Simulation summary

Formula & observed & Theory & Largest atomic moment [μB] & Magnetisation [T] & Size of the spin polarisation at Fermi level [%] & Lead of parallel spins over the best other order [meV per magnetic atom] \\
\hline
hexagonal Fe3Sn & ordered moment = 2.27 μB (single crystal, for Fe, 2 K, SQUID saturation magnetisation per Fe), saturation magnetisation = 1.48 T (300 K) & PBE & 2.35 & 1.45 & 0.0 & 44 \\